Calculated properties

Formula, Space group, System, measured, Method, Remark, Result
PbZnSSe, "R3m, No. 160", -, -, PBEsol, -, density 5.760 g/cm³; mean distance to the nearest neighbour 2.489 Å; lattice constant a 4.042 Å; lattice constant c 23.45 Å; mean distance from the Pb site to its 4 nearest neighbours 2.868 Å
Si₄GeC₃, "Cm, No. 8", -, -, PBEsol+D3(BJ), -, density of states within about 0.2 eV of the Fermi level 0.142 states/eV per atom
CdZnSSe, "P3m1, No. 156", uniaxial [0001] strain of -0.8%, "Cd0.5Zn0.5S0.5Se0.5 (wurtzite, P63mc): band gap = 2.45 eV (film, 300 K, optical transmission)", HSE06@PBE, -, calculated smallest direct gap 1.589 eV
GeSi4C5, I-4, -, -, GFN1-xTB (tight binding), without LO-TO splitting, highest zone-center phonon frequency 738 cm⁻¹
PbHgTe₂, "P3m1, No. 156", -, -, rVV10, -, volume 42.3 Å³ per atom
L12 Pd₃Au, -, +1% biaxial strain parallel to (110), -, r²SCAN, without LO-TO splitting, highest zone-center phonon frequency 196 cm⁻¹
Zn2GeSiN4, P21, -1% uniaxial strain along [100], -, PBE+D3, -, calculated band gap 2.59 eV
LuAlO₃, "I4/mcm, No. 140", -, -, SevenNet-0+D3(BJ) (machine-learned potential), -, volume 9.8 Å³ per atom
AuCu2, I4/mmm, -1% uniaxial strain along [110], -, PBEsol, -, mean transverse strain 0.353 %
Co₃Bi₂P₂, "C2/m, No. 12", -, -, MACE-MPA-0 (machine-learned potential), -, bulk modulus 59 GPa
GeO₂, "P6₃/mmc, No. 194", -, GeO2 (P42/mnm): volume = 9.26 Å³/atom (diffraction), rigid-ion Morse (force field), -, volume 20.8 Å³ per atom
Co₂Pt₂TiGe, "P6̄m2, No. 187", -, -, PBEsol, -, volume 13.7 Å³ per atom
InCuO, "Cmme, No. 67", -, -, PBEsol, doubtful, lattice constant c 3.988 Å
tetragonal PtS, -, -1% biaxial strain parallel to (001), "unstrained PtS (P42/mmc): band gap = 1.4 eV (powder, diffuse reflectance)", GW (G₀W₀@PBE), -, calculated band gap 1.04 eV
Li₃LaPBi, "P3m1, No. 156", -, -, AM05, without LO-TO splitting, highest zone-center phonon frequency 428 cm⁻¹
In3GaTe2Se2, C2, -, -, PBEsol, -, volume 27.8 Å³ per atom
ScPO₄, "I4̄, No. 82", -, -, PBE, -, elastic constant C33 65.48 GPa; elastic constant C44 18.97 GPa; Poisson's ratio (Hill average) 0.354; longitudinal speed of sound in a polycrystal 6.213 km/s; transverse speed of sound in a polycrystal 2.954 km/s; elastic Debye temperature 352.7 K
LaRu₃Si₂, "P6/mmm, No. 191", -, -, PBE, -, formation energy -0.63 eV per atom
ZrNbN₂, "Imma, No. 74", uniaxial [100] strain of -0.5%, -, r²SCAN, -, longest distance from Nb to its first shell of neighbours 2.249 Å; mean transverse strain 0.133 %
NbMo₂S₃Se₃, "P3m1, No. 156", +0.75% biaxial strain parallel to (0001), -, r²SCAN+D3(BJ), -, lattice constant a 3.317 Å; lattice constant c 18.55 Å; density 5.804 g/cm³; mean distance to the nearest neighbour 2.472 Å; shortest distance from Nb to its first shell of neighbours 2.451 Å; longest distance from Nb to its first shell of neighbours 2.579 Å
24R-SiC, -, "ε_biax = +1% in the (0001) plane, all other strains zero", "unstrained SiC (3C, F-43m): smallest direct gap = 6.0 eV (298 K)", PBEsol, -, calculated smallest direct gap 2.707 eV
L12 YPt₃, "Pm3̄m, No. 221", -, -, PBE, -, lowest optical phonon at the zone centre (negative if imaginary) 113.0 cm⁻¹
Ta3NbNi8, P3m1, -, -, PET-OMat-S (machine-learned potential), -, elastic constant C44 63.68 GPa; Poisson's ratio (Hill average) 0.339; longitudinal speed of sound in a polycrystal 5.168 km/s; transverse speed of sound in a polycrystal 2.551 km/s; elastic Debye temperature 363.7 K
CuAl₅, "P3̄m1, No. 164", -, -, PBEsol, -, density of states within about 0.4 eV of the Fermi level 0.366 states/eV per atom
Pb₂CGe, "P4̄m2, No. 115", -, -, PBE, -, formation energy 0.99 eV per atom
WV₂, "Fd3̄m, No. 227", using the TaV₂ cell parameters, -, vdW-DF-cx, -, density of states within about 0.2 eV of the Fermi level 0.578 states/eV per atom
Fe3Ag3Se4, Cm, -, -, PBE, doubtful: it includes the strain energy of another functional's geometry, formation energy 0.06 eV per atom
TiSiO4, Imm2, at 7.5 GPa, -, r²SCAN, -, calculated smallest direct gap 4.385 eV
CoSi₂, "P6/mmm, No. 191", -, -, PBE, doubtful, largest spin moment on one atom 0.078 μB
MgHg3O4, Pm, -, -, r²SCAN, -, volume 16.1 Å³ per atom
MgCd₂ZnO₄, "P3m1, No. 156", -, -, SevenNet-l3i5 (machine-learned potential), -, elastic constant C44 24.51 GPa; Poisson's ratio (Hill average) 0.376; longitudinal speed of sound in a polycrystal 5.160 km/s; transverse speed of sound in a polycrystal 2.302 km/s; elastic Debye temperature 316.1 K
NaNbO3, R3m, +6.75% shear strain between [1-100] and [11-20], "unstrained NaNbO3 (Pbcm): smallest direct gap = 4.45 eV (295 K, spectroscopic ellipsometry)", GW (G₀W₀@PBE), "doubtful: the cells may differ in a second way, such as a distortion that only some of them made, so their differences needn't come from the stated change", calculated smallest direct gap 4.397 eV